Simulation summary

PBEsol predicts that PtNiCuAl<sub>2</sub> in P3m1 has a lattice constant a of 4.057 Å and a lattice constant c of 5.010 Å.

PBE gives MnTe<sub>2</sub> (manganese ditelluride) in Pa-3 (remark: doubtful) a lattice constant a of 6.650 Å, a mean distance to the nearest neighbour of 2.738 Å and a shortest distance between two atoms of 2.738 Å. In experiments on it, a = 6.95 Å (C2 (pyrite type), diffraction).

PBE gives M'-YTaO4 in P2/c a lattice constant a of 5.145 Å, a lattice constant b of 5.536 Å, a lattice constant c of 5.333 Å, a density of 7.347 g/cm³, a mean distance to the nearest neighbour of 1.987 Å and a β of the conventional cell of 96.45 °. When it is measured, a = 5.11, c = 5.292 Å (XRD, on the paper's own axes). When YTaO4 (M' monoclinic, P2/c) is measured, the density is 7.55 g/cm³ (lightly doped phosphor).

PBEsol predicts that Sn2GeSiO8 in C2 has a lattice constant a of 7.038 Å, a lattice constant b of 7.025 Å and a lattice constant c of 7.668 Å.

PBE predicts that Ba<sub>2</sub>Zr<sub>2</sub>N<sub>3</sub>F<sub>3</sub> in P-4m2 has a lattice constant a of 4.279 Å and a lattice constant c of 8.866 Å.

PBE predicts that InAu2BiSb2 in R3m has a lattice constant a of 4.640 Å and a lattice constant c of 26.33 Å.

PBEsol predicts that GaN (gallium nitride) in R-3m has a lattice constant a of 3.147 Å and a lattice constant c of 16.60 Å.

PBE gives a vanadium dopant on a Ti site in PX-phase lead titanate (dopant: V, 25%) a lattice constant a of 12.62 Å, a lattice constant c of 3.803 Å, a mean distance from the doped site to its 4 nearest neighbours of 1.882 Å and a change in volume per atom of -0.959 %.

PBE+D3(BJ) gives the point defect Cl<sub>S</sub> (site 3 of 5) in TaMo<sub>3</sub>S<sub>5</sub>Se<sub>3</sub> in Pm (dopant: Cl, 10%) a lattice constant a of 5.595 Å, a lattice constant b of 3.230 Å, a lattice constant c of 12.31 Å, a mean distance from the doped site to its 3 nearest neighbours of 2.490 Å and a change in volume per atom of 0.111 %.

PBE predicts that ordered W<sub>0.5</sub>Mo<sub>0.5</sub> in Cmmm has a lattice constant a of 3.173 Å, a lattice constant b of 4.490 Å, a lattice constant c of 4.482 Å, a density of 14.55 g/cm³, a mean distance to the nearest neighbour of 2.746 Å and a shortest distance between two atoms of 2.746 Å.

PBE gives the point defect Sb<sub>Pb</sub> in PbCdTe<sub>2</sub> in R-3m (1/7 substitution) a lattice constant a of 4.487 Å, a lattice constant c of 21.84 Å, a mean distance from the doped site to its 6 nearest neighbours of 3.140 Å and a change in volume per atom of -0.670 %.

PBE+D3(BJ) gives the point defect Bi<sub>Ta</sub> in TaSe<sub>2</sub> (tantalum diselenide) in P6<sub>3</sub>/mmc (1/8 substitution) a lattice constant a of 3.491 Å, a lattice constant c of 12.71 Å, a mean distance from the doped site to its 6 nearest neighbours of 2.817 Å and a change in volume per atom of 3.974 %.